Q: What does r2SCAN meta-GGA give for RbYS2 [P-3m1] (fixed RbScS2 cell)?
A: The average nearest-neighbor distance ⟨d_NN⟩ is 2.826 Å and the mean bond length between the Y site and its 6 nearest neighbours is 2.698 Å.

Q: What does HSE06 hybrid DFT give for WV4C5 [P-6m2] (fixed WMo4C5 cell)?
A: The total magnetic moment per atom is 0.4 μB/atom.

Task: estimate the PET-MAD-S 1.6 (machine-learned potential) result for TiSnSe2Te2 [C2/m] (remark: doubtful: it relaxed to a cell whose proportions differ from the given one's by over 8%; without LO-TO splitting).
Answer: ω_max(Γ) 268 cm-1

Q: What does r2SCAN+SOC give for Sr2Ta2O7 [Cmcm] (at 20 GPa)?
A: The V/N is 12 Å^3/atom.
Measurements on Sr2Ta2O7 (Cmc21) at ambient pressure find a volume of 13.84 Å³/atom (diffraction).

Q: What does RPA@r2SCAN give for Ti3Al [I4/mmm]?
A: The structural energy difference relative to the P63/mmc form is 30.24 meV per atom.

Q: What does DFT (PBEsol) give for Ti3FeAl4 [P4/mmm]?
A: The formation energy per atom is -0.4 eV/atom.

Q: What does r2SCAN meta-GGA give for In3P2As [P-4m2]?
A: The harmonic average of the effective mass of holes over crystal directions is 0.128 m₀.

Q: What does r2SCAN+SOC give for ordered In0.2Ga0.8P0.4Sb0.6 [R3m]?
A: The density of states within about 0.2 eV of the Fermi energy is 0.018 states/eV per atom.

Task: estimate the r2SCAN meta-GGA result for ordered CaCdSi0.5Ge0.5 [Imma].
Answer: V/N 23 Å^3/atom

Task: estimate the HISS+SOC result for AgPO3 [C2/m] (fixed AgAsO3 cell).
Answer: calculated direct band gap 3.186 eV

Q: What does optB88-vdW give for PtS2Cl6 [P-1] (4 GPa)?
A: The calculated electronic band gap is 1.7 eV.

Q: What does HSE06 hybrid DFT give for BaFe2O6 [P-31m] (remark: not the ground state)?
A: The V/N is 13 Å^3/atom.